DFT results

monoclinic indium monoselenide, free-standing 2D crystal, 3-layer slab; r²SCAN+D4; EA 3.92 eV [lab value: InSe (layered, R3m): electron affinity 4.45 eV (few layers)]
AgAl in P-6m2, (11-20) surface, 7.3 Å film; GGA-PBEsol (remark: doubtful); density of electronic states g(E) within roughly 0.2 eV on either side of the Fermi level 0.304 states/eV per atom
ZnBi2Se4 in #166, free-standing 2D crystal, number of layers: 1; PBE+D3(BJ); IP 5.54 eV
W4MoS10 in #8; vdW-DF2 (remark: doubtful); electron effective mass m* 0.59 m₀
Ga2Al2SbAs3 in #156; PET-MAD-S 1.6 (machine-learned potential); average volume per atom 24.4 A^3/atom
InGaS2(100) in #31, film 5.7 angstroms in thickness; rev-vdW-DF2; EA 4.73 eV
NbTi3C4 in #166, v_C[0] defect (next to 6 Ti), cell size N_atoms = 32; GGA-PBEsol; density of electronic states g(E) within roughly 0.4 eV on either side of the Fermi level 0.271 states/eV per atom
AlBAsSb(11-20) in #160, film 7.8 angstroms in thickness; r²SCAN+D3(BJ) (remark: doubtful: it includes the strain energy of another functional's geometry); surface formation energy 1.00 J m⁻²
LiInO2 (lithium indium oxide) in #141; TPSS (remark: doubtful: it includes the strain energy of another functional's geometry); enthalpy of formation -1.78 eV atom⁻¹
TiAlO3 in R3c; SevenNet-0 (machine-learned potential); bulk elastic modulus 194 GPa
NbN in I41md, (110) surface, 5.1 Å film; BLYP; IP 2.36 eV
alpha-quartz SiO2 in P3121, (0001) surface, 9.2 Å film; GGA-PBEsol; EA 4.64 eV [lab value: SiO2 (amorphous): electron affinity 0.9 eV (300 K, approximate)]
cubic scandium nitride(001), film 6.8 angstroms in thickness; GGA-PBE; EA 3.33 eV
CoPdNi in P3m1, (11-20) surface, 6.5 Å film; MACE-MPA-0 (machine-learned potential); surface formation energy 1.80 J m⁻²
CsSrGa4H4 in #10, C_i[0] defect, 40-atom cell, chemical potentials of the pure elements; r2SCAN meta-GGA; defect formation energy 2.00 eV
WVS4 in #12, free-standing 2D crystal, 2-layer slab; optB88-vdW; work function Φ 6.12 eV
CdHgSeTe(11-20) in #156, film 6.8 angstroms in thickness; r2SCAN meta-GGA; EA 4.01 eV
Ti2MoWS8 in #6; r²SCAN+D3(BJ); theoretical density 4.770 g/cm3; average nearest-neighbor distance 2.411 angstrom; lattice constant a 5.620 angstrom; b 3.243 angstrom; unit-cell edge length c 12.22 angstrom; angle β between the conventional lattice vectors a and c 98.83 °
In2TeSe in #8, free-standing 2D crystal, number of layers: 1; PBEsol+D3; electron effective mass m* 0.17 m₀
Ba2CaB2O6 in C2/m, (100) surface, 8.4 Å film; AM05 (remark: doubtful: it includes the strain energy of another functional's geometry); surface formation energy 0.93 J m⁻²
ScAuGe in P4/nmm, (100) surface, 4.8 Å film; GGA-PBE; work function Φ 3.89 eV
Cu2InAl3 in #42; GGA-PBE; density of electronic states g(E) within roughly 0.2 eV on either side of the Fermi level 0.346 states/eV per atom
ThRhSi3 in #107, v_Si[0] defect (5-fold site), 25-atom cell, chemical potentials of the pure elements; MACE-MPA-0 (machine-learned potential); defect formation energy 1.61 eV
TiNbSi4 in #22; GGA-PBEsol (remark: without LO-TO splitting); highest-frequency Γ mode without LO–TO splitting 429 cm-1